ordered Mo0.5W0.5S2 (No. 187), external pressure of 1 GPa; r2SCAN+rVV10; calculated Eg (direct) 1.695 eV; vs experimental value: Mo0.5W0.5S2 (alloy, P63/mmc) at ambient pressure: smallest direct gap = 1.92 eV (80 K, reflectance)